Calculated properties

Formula  Space group  Case  Functional  Remark  Result  experimental value
tetragonal CsMnF4  P4/n, tetragonal  zinc-for-manganese substitution, 1 out of 4  hybrid DFT (HSE06)  -  ΔE_sub 2.5 eV  -
rhombohedral Tl2MnGeCl6  R-3, rhombohedral  (10-10) slab, 8.3 Å thick film  hybrid DFT (HSE06)  not the ground state  net magnetization 0.5 μ_B/atom  -
cation-ordered rock-salt lithium orthoniobate  -  gallium-for-niobium substitution, 1 out of 4  r2SCANh  -  theoretical largest energy gap near the Fermi level 3.462 eV; theoretical E_LUMO − E_HOMO 1.772 eV; total spin moment per cell 2 μ_B; largest local magnetic moment (spin contribution) 0.599 μ_B  -
Li2O  P42/mnm  -  HISS  -  theoretical band gap Eg 6.0 eV  Li2O (Fm-3m): optical gap 6.6 eV (optical absorption)
tetragonal Ti4Nb4Ir  I4/mmm, tetragonal  (110) slab, 13.6 Å thick film  vdW-DF2  doubtful: it includes the strain energy of another functional's geometry  surface energy γ 1.7 J/m^2  -
monoclinic ordered W0.25Mo0.75Se1.25Te0.75  Pm, monoclinic  bismuth-for-tellurium substitution (site 2 of 3), 1 out of 6  HSE06+D3(BJ)  -  ΔE_sub 1.5 eV  -
orthorhombic molybdenum disilicide  Pnma, orthorhombic  -  DFT (r2SCAN)  -  electronic DOS in a window of about ±0.4 eV centered on the Fermi energy 0.095 states/eV per atom  -
rhombohedral K2HgGeI6  R3, rhombohedral  gold-for-mercury substitution, 1 out of 4  PET-OMat-S (machine-learned potential)  doubtful: it relaxed to a cell whose proportions differ from the given one's by over 8%  ΔE_sub 0.9 eV  -
monoclinic ordered In0.4Al0.6P  C2, monoclinic  (100) slab, 13.3 Å thick film  hybrid DFT (HSE06)  -  theoretical band gap Eg 1.7 eV  -
Sr4Zn2Sb3P  Cm  -  MACE-MPA-0 (machine-learned potential)  -  isotropic aggregate VS 1.969 km/s; elastic Debye temperature θD 208.8 K  -
tetragonal LaCoIrGe2  I-4m2, tetragonal  (100) slab, 6.1 Å thick film  GAM  doubtful: it includes the strain energy of another functional's geometry  surface energy γ 1.3 J/m^2  -
monoclinic ordered CaBiO2I0.25Cl0.75  Cm, monoclinic  -  DFT-PBEsol  -  formation energy per atom -2.0 eV/atom  -